We ran r²SCAN+D3(BJ) on Hf2TeSH2Br2 [#6] and found that its formation energy is -1.3 eV per atom.
When CaMnAsH [#129] is calculated with PET-OMat-S (machine-learned potential), the formation energy is -0.6 eV per atom.
When Al3Te4 [C2/m] is calculated with DFT-PBEsol, the formation energy is -0.3 eV per atom.
We ran AM05 on the barium strontium silver phosphide BaSrAgP [#216] and found that its formation energy is -0.7 eV per atom.
We ran DFT (r2SCAN) on NbP6O12 [#148] and found that its formation energy is -1.9 eV per atom.
We ran DFT (LDA) on MnPd8 intermetallic [#139] (moments aligned ferromagnetically) (remark: doubtful: it includes the strain energy of another functional's geometry) and found that its formation energy is 0.0 eV per atom.
We ran LAK on Li2HgSiSe4 [#40] (remark: doubtful: it includes the strain energy of another functional's geometry) and found that its formation energy is -0.8 eV per atom.
We ran BLYP on LiNbRhTl intermetallic [#216] and found that its formation energy is -0.1 eV per atom.
We ran DFT-PBEsol on Zr4RuAu intermetallic [#123] and found that its formation energy is -0.4 eV per atom.
We ran r²SCAN+D3(BJ) on Sr3As2O4Te2 [#166] (remark: doubtful: it includes the strain energy of another functional's geometry) and found that its formation energy is -1.7 eV per atom.
When the titanium antimonide Ti3Sb4 [#139] is calculated with vdW-DF2 (remark: doubtful: it includes the strain energy of another functional's geometry), the formation energy is 0.0 eV per atom.
We ran DFT-PBEsol on the magnesium tantalum oxide Mg4Ta2O9 [#165] (ordered, space group P-3c1, 17% unlike pairs) and found that its formation energy is -2.7 eV per atom.
When Sn3HfSSe7 [#8] is calculated with DFT (r2SCAN) (remark: doubtful: it includes the strain energy of another functional's geometry), the formation energy is -0.7 eV per atom.
We ran MACE-MPA-0+D3(BJ) (machine-learned potential) on CH7N3O3 [#14] (remark: doubtful: it relaxed to a cell whose proportions differ from the given one's by over 8%) and found that its formation energy is -0.5 eV per atom.
We ran OFR2 on rock-salt HgSe [Fm-3m] and found that its formation energy is -0.1 eV per atom. As measured, HgSe (F-43m) has a formation enthalpy of -46 kJ/mol, or -0.24 eV/atom (298 K, thermochemical tables).
When RhAlCu2 intermetallic [#25] is calculated with r²SCAN+SOC, the formation energy is -0.3 eV per atom.
We ran N12 on Ba2Ca2Hg4BiSb3 [#8] (remark: doubtful: it includes the strain energy of another functional's geometry) and found that its formation energy is -0.5 eV per atom.
When YNi2Mg3 intermetallic [#191] is calculated with MACE-MPA-0 (machine-learned potential), the formation energy is -0.1 eV per atom.
We ran DFT-PBEsol on VPtSSe3 [#156] (remark: doubtful: it includes the strain energy of another functional's geometry) and found that its formation energy is -0.6 eV per atom.
We ran DFT (LDA) on TiIrCoCu intermetallic [#216] and found that its formation energy is -0.3 eV per atom.
When Ga5PAs4 [R-3m] is calculated with PET-OMAD-S (machine-learned potential), the formation energy is -0.1 eV per atom.
We ran DFT (r2SCAN) on MnCoAl2 intermetallic [#123] (remark: doubtful) and found that its formation energy is -0.3 eV per atom.
We ran MACE-MPA-0 (machine-learned potential) on PbMgSSe [#8] and found that its formation energy is -0.9 eV per atom.
We ran BEEF-vdW on Zr4C2NO [Imma] (remark: doubtful: it includes the strain energy of another functional's geometry) and found that its formation energy is -1.6 eV per atom.